Simulation summary

## trigonal lithium hexafluorozirconate, (10-10) face, 12.9 Å thin film
DFT-LDA results
electron affinity: 2.24 eV

## AuInTe2 in P3m1, (11-20) face, 6.9 Å thin film
DFT-LDA results
electron affinity: 4.35 eV

## silver nitrite (AgNO2) in Imm2, nanosheet, N = 3 layers
HSE06@PBE results
electron affinity: 5.39 eV

## hafnium disulphide (HfS2), nanosheet
MS2 results
electron affinity: 5.13 eV

## rutile GeO2 in P42/mnm, (100) surface, 11.1 Å film
HSE results
electron affinity: 5.94 eV

## Al5As2Sb3 in I-4m2, (100) face, 4.2 Å thin film
HSE results
electron affinity: 3.56 eV

## InBPAs in P3m1, (11-20) face, 3.7 Å thin film
GGA-PBEsol results
electron affinity: 4.38 eV

## Ga2PAs in P3m1, (11-20) face, 7.8 Å thin film
DFT-LDA results
electron affinity: 3.98 eV

## Cu2WP2Cl2, nanosheet
GGA-PBE results
remark: doubtful
electron affinity: 3.71 eV

## GeSi2 in Imm2, (100) face, slab thickness 7.8 Å, H-passivated
GGA-PBE results
electron affinity: 3.25 eV

## sodium bismuth sulfide (NaBiS2) in Fdd2, (100) face, 9.9 Å thin film
GGA-PBE results
electron affinity: 3.76 eV

## gallium(III) nitride (GaN), (10-10) face, 8.3 Å thin film
GGA-PBE results
electron affinity: 3.96 eV
measured: electron affinity = 4.06 eV ((10-10) face, scanning tunnelling spectroscopy in vacuum)

## PbCdTe2 in R-3m, (11-20) face, 4.4 Å thin film
DFT-LDA results
electron affinity: 4.17 eV

## Cd3Zn2S2Se3 in Cm, (010) face, 6.2 Å thin film
GGA-PBE results
electron affinity: 4.09 eV

## InGaPSb in R3m, (11-20) face, 4.3 Å thin film
GGA-PBE results
electron affinity: 3.67 eV

## zinc(II) oxide (ZnO), (11-20) face, 9.9 Å thin film
DFT-LDA results
electron affinity: 5.33 eV
measured: electron affinity = 4.38 eV ((11-20) face)

## α-germanium monoselenide, nanosheet, N = 2 layers
rev-vdW-DF2 results
electron affinity: 3.70 eV
measured: GeSe (Pnma): electron affinity = 4.27 eV (ionisation energy less the band gap)

## Ge2NBr in Pmn21, nanosheet, N = 2 layers
r²SCAN+rVV10 results
electron affinity: 4.40 eV

## cadmium telluride (CdTe), film with its surfaces parallel to the (110) planes, thickness: approx. 14 Å
GGA-PBEsol results
electron affinity: 4.02 eV

## Cd2AsPSe6, neutral antisite selenium on the cadmium sublattice (Se_Cd) (site 2 of 2) in a sheet, calculated in a cell of 30 atoms
WC results
remark: doubtful
electron affinity: 4.87 eV

## Sn2Ge2SeS7, nanosheet
HSE03 results
remark: doubtful
electron affinity: 5.41 eV

## GaAlP2 in P3m1, (11-20) face, 11.5 Å thin film
HSE06@PBE results
electron affinity: 3.80 eV

## In2TeSe in P3m1, nanosheet, 1 layer thick
rev-vdW-DF2 results
remark: doubtful
electron affinity: 4.77 eV

## Cd3SeTe2 in P3m1, (11-20) face, 4.6 Å thin film
revPBE+D3 results
electron affinity: 3.21 eV